How well do first-principles methods describe C5H18Cl3N5O3RuS (P21)?

Volume
- calculated, r²SCAN+rVV10: 10.2 Å³/atom
- lab: 10.47 Å³/atom (100 K, diffraction)